Formula & Symmetry & System & Method & Remark & Result & measured \\
\hline
BiInTe$_3$ & R3m & - & DFT (LDA) & - & volume per atom 31.5 Å^3/atom & - \\
VCoGe2 & P4/nmm & -1% biaxial strain in the (001) plane & DFT-r2SCAN & - & a-axis lattice constant 3.594 Å; cell length c 8.226 Å; crystallographic density D$_x$ 7.974 g/cm³; average nearest-neighbor distance ⟨d$_{NN}$⟩ 2.452 Å; shortest Co nearest-neighbour distance 2.315 Å; first-shell Co bond distance (max.) 2.804 Å & - \\
YAg4In & Cmmm & - & DFT-r2SCAN & - & formation energy per atom -0.20 eV per atom & - \\
alpha-oxygen (O) & - & +1% uniaxial strain along [010] & rVV10 & doubtful: a reported test of magnetic order or of stability may not show what is said of it & net spin moment 1.00 μB per atom & - \\
Y2PbC & P63/mmc & on the lattice of Y2SnC & HISS & - & calculated band gap 0.00 eV & - \\
Pt3AgCu4In4 & P3m1 & on the lattice of Ni3AgCu4In4 & DFT-r2SCAN & - & density of electronic states g(E) within roughly 0.4 eV on either side of the Fermi level 0.280 states/eV per atom & - \\
PdGe (palladium monogermanide) & Cmcm & - & DFT-r2SCAN & - & volume per atom 16.9 Å^3/atom & PdGe (Pnma): volume 15.75 Å³/atom (diffraction) \\
La$_2$NiVO$_6$ & R-3 & at 1.5 GPa & DFT-r2SCAN & - & max. atomic spin moment m$_s$ 1.638 μB & - \\
B$_6$NP$_4$As & P3m1 & at 2.5 GPa & DFT-HSE06 & - & volume per atom 10.8 Å^3/atom & - \\
LuScCu2O2Se2 & P4mm & -4.5% uniaxial strain along [110], other dimensions held & DFT-r2SCAN & - & calculated band gap 1.62 eV & - \\
Al$_5$NAs$_2$Sb$_2$ & Cm & - & SevenNet-l3i5 (machine-learned potential) & - & volume per atom 23.5 Å^3/atom & - \\
Lu$_8$AsPS$_4$ & Amm2 & on the lattice of Sc8AsPS4 & DFT-PBEsol & - & density of electronic states g(E) within roughly 0.4 eV on either side of the Fermi level 0.451 states/eV per atom & - \\